Calculated properties

At the MACE-MPA-0 (machine-learned potential) level, CoIr3Ni2Si3 in P3m1, #156 shows a mean atomic volume of 13.9 Å³/atom.
According to SevenNet-l3i5 (machine-learned potential), SnPb2SiGe4 in Amm2, #38 ((010) plane strained biaxially by -0.75%) has a mean atomic volume of 28.8 Å³/atom.
According to GGA-PBE, Ba2AsNbO6 in P4/mmm, #123 has a mean atomic volume of 14.5 Å³/atom.
At the PET-OMAD-S (machine-learned potential) level, SnWO5 in Pmn21, #31 shows a mean atomic volume of 14.0 Å³/atom.
According to PET-OMat-S (machine-learned potential), In5Al3N8 in P3m1, #156 ((0001) plane strained biaxially by -1.6%) has a mean atomic volume of 13.6 Å³/atom.
According to MACE-MPA-0 (machine-learned potential), Ni3Cu3Sn2 in Pmm2, #25 (+1% strain applied along the [001] axis) has a mean atomic volume of 13.6 Å³/atom.
According to PET-OMAD-S (machine-learned potential), Na6ZnSb2 in C2/m, #12 has a mean atomic volume of 27.8 Å³/atom.
According to GGA-PBEsol, V2SnGe in Pmmm, #47 has a mean atomic volume of 15.7 Å³/atom.
According to GFN1-xTB (tight binding), GaB5N6 in P-62m (remark: doubtful: it relaxed to a cell whose proportions differ from the given one's by over 8%) has a mean atomic volume of 10.6 Å³/atom.
At the rigid-ion Morse (force field) level, Mg3ZnO4 in R-3m, #166 shows a mean atomic volume of 9.4 Å³/atom.
At the GGA-PBE level, InGaS3 in R-3, #148 (-1.5% strain applied along the [0001] axis) shows a mean atomic volume of 20.6 Å³/atom.
According to MACE-MPA-0+D3(BJ) (machine-learned potential), Y2ScInN4 in P2/m, #10 ((010) plane strained biaxially by -1%) has a mean atomic volume of 12.9 Å³/atom.
At the PET-OMAD-S (machine-learned potential) level, GeSi5 in C2/m (+2% uniaxial strain along [010]) shows a mean atomic volume of 20.6 Å³/atom.
According to GGA-PBE, β-Si3N4 in P63/m, #176 ((10-10) plane strained biaxially by -1%) has a mean atomic volume of 10.6 Å³/atom. In experiments on unstrained Si3N4 (P63/m), the volume is 10.40 Å³/atom (295 K, diffraction).
According to PET-OMat-S (machine-learned potential), NiAg2In in P3m1, #156 (6 GPa) has a mean atomic volume of 16.5 Å³/atom.
According to SevenNet-l3i5 (machine-learned potential), Zn4Se3O in P-43m has a mean atomic volume of 20.4 Å³/atom.
According to MACE-MPA-0 (machine-learned potential), cubic Na3SbSe4 in I-43m, #217 has a mean atomic volume of 27.3 Å³/atom. In the lab, Na3SbSe4 (I-43m) shows a volume of 26.38 Å³/atom (diffraction).
At the DFT-LDA level, Hg2GeSe4 in C2, #5 shows a mean atomic volume of 25.2 Å³/atom. Measurements on Hg2GeSe4 (I-4) find a volume of 25.93 Å³/atom (diffraction).
At the GGA-PBE level, Hf3ZrO8 in Pmm2 shows a mean atomic volume of 11.3 Å³/atom.
According to PET-OMat-S (machine-learned potential), stannite Cu2ZnGeS4 (4 GPa) has a mean atomic volume of 18.2 Å³/atom.
According to PET-OMat-S (machine-learned potential), BaMnSb2 in I4/mmm (-1% biaxial strain in the (001) plane) has a mean atomic volume of 30.2 Å³/atom. In experiments on unstrained BaMnSb2 (I4/mmm), the volume is 31.22 Å³/atom (diffraction).
According to GGA-PBEsol, Li4NbO4 in I4/m, #87 ((001) plane strained biaxially by +0.5%) has a mean atomic volume of 10.6 Å³/atom.
According to PET-OMat-S (machine-learned potential), TaWN2 in P-6m2, #187 has a mean atomic volume of 10.7 Å³/atom.
According to GGA-PBEsol, PtRu3GeSi3 in Pm, #6 has a mean atomic volume of 13.9 Å³/atom.